Ru2CuAl3 in P4/mmm by r2SCAN => D(E) averaged from about 0.2 eV below to about 0.2 eV above EF 0.300 states/eV per atom
Mn₃Si in Pm3̄n, cubic, using the Mo₃Si cell parameters by PBEsol+SOC => D(E) averaged from about 0.2 eV below to about 0.2 eV above EF 1.915 states/eV per atom, maximum local spin moment 2.538 μ_B, maximum on-site orbital magnetic moment (absolute value) 0.005 μ_B [experimental value: unstrained Mn3Si (Fm-3m): ordered moment = 1.72 μB (single crystal, for Mn, single-crystal neutron diffraction)]